- GaAl2PAs2 in P3m1, uniaxial strain ε = +1% along [0001]: GW (G0W0@LDA) calculated energy band gap 1.5 eV
- ordered In0.5Ga0.5P in Pmn2_1, uniaxial strain ε = -1% along [100]: HSE06@PBE calculated energy band gap 1.8 eV; vs measured: unstrained In0.5Ga0.5P (alloy, F-43m): band gap 1.85 eV (direct)
- valentinite (Sb2O3): HSE06@PBE calculated energy band gap 2.8 eV; vs measured: optical gap 3.3 eV (orthorhombic)
- ZrHfO4 in P4/mmm: HSEsol calculated energy band gap 4.8 eV
- RuS2 in P4_2/mnm: TPSS calculated energy band gap 0.0 eV; vs measured: RuS2 (Pa-3): band gap 1.22 eV (single crystal, optical absorption)
- Sn2GeTe3S2Se in P3m1, on the lattice of Sn2PtTe3S2Se: PBE+D3(BJ) calculated energy band gap 0.0 eV
- HfW2TiO8 in Pmmm: r²SCAN calculated energy band gap 0.0 eV
- SrSi in Cmcm, with the lattice vectors of CaSi: LAK calculated energy band gap 0.0 eV
- Cr2MoN3 in Immm: LDA calculated energy band gap 0.0 eV
- B1 ZrN, uniaxial strain ε = -0.8% along [001]: rSCAN calculated energy band gap 0.0 eV; vs measured: unstrained ZrN (NaCl type, Fm-3m): band gap 0 eV (a metal, no gap)
- Mo2ReS3Se3, two-dimensional crystal, in-plane εxx = εyy = +1%: PW91 calculated energy band gap 0.0 eV
- ScInAl2O6 in R3, (11-20) plane strained biaxially by -1%: HSE06 calculated energy band gap 5.2 eV